DFT results

Crystal; Symmetry; Case; Functional; Remark; Result; measured
Zn5Se4Te; I-4m2; +1% isotropic strain within the (100) plane; SevenNet-0 (machine-learned potential); -; "energy relative to the unstrained cell 1.401 meV/atom; mean in-plane stress, positive in tension 0.900 GPa"; -
AuSb3; I4/mmm; -; PBEsol; -; energy of formation 0.25 eV per atom; -
W2N; P-31m; -2% isotropic strain within the (0001) plane; PW91; -; density of states within about 0.2 eV of the Fermi level 0.684 states/eV per atom; -
VZr2; P-6m2; -; revPBE; -; density of states within about 0.2 eV of the Fermi level 1.300 states/eV per atom; -
In4Li5; P-3m1; -; r²SCAN; -; "lattice constant a 4.744 Å; lattice constant c 8.846 Å; density 4.757 g/cm³; mean distance to the nearest neighbour 2.879 Å; shortest distance from In to its first shell of neighbours 2.842 Å; longest distance from In to its first shell of neighbours 3.504 Å"; -
WSnO5; Pm; -; r²SCAN; -; lowest optical phonon at the zone centre (negative if imaginary) -151.7 cm⁻¹; -
VS2; Pnnm; -; AM05; doubtful: it includes the strain energy of another functional's geometry; energy of formation -0.86 eV per atom; -
Ba2Si3; Imm2; -; PBEsol; -; volume 29.6 Å³ per atom; -
dolomite-type CaB2SnO6; -; -; GW (G₀W₀@PBE); -; calculated band gap 5.96 eV; -
MnCoPd2; Pmmm; +2.4% biaxial strain in the (100) plane; PET-OMat-S (machine-learned potential); -; volume 14.5 Å³ per atom; -
LiLaOS; P4/nmm; -; MACE-MPA-0 (machine-learned potential); -; energy of formation -2.55 eV per atom; -
SiGe7; Amm2; -; PBE; -; lowest optical phonon at the zone centre (negative if imaginary) 58.81 cm⁻¹; -
NiCoPt2; I-4m2; -; PBEsol; -; "density of states within about 0.2 eV of the Fermi level 1.210 states/eV per atom; mean Fermi velocity 2.852 10⁵ m/s; spin polarisation near the Fermi level -52.37 %; largest spin moment on one atom 1.826 μB; Drude plasma energy (mean over directions) 5.330 eV; Drude plasma energy (in the basal plane) 5.526 eV"; -
VLiCs2O4; Cmc21; +1% isotropic strain within the (001) plane; PBEsol; -; "lattice constant a 6.059 Å; lattice constant b 12.24 Å; lattice constant c 8.096 Å; density 4.287 g/cm³; mean distance to the nearest neighbour 2.075 Å; shortest distance from Li to its first shell of neighbours 1.913 Å"; VLiCs2O4 (Cmc21): a = 6.105, b = 12.226, c = 8.155 Å (on the paper's own axes)
SnGe; Pmna; -0.5% biaxial strain in the (001) plane; GFN1-xTB (tight binding); -; volume 28.2 Å³ per atom; -
CuAu-ordered AlGaN2; -; -; WC; -; volume 11.2 Å³ per atom; -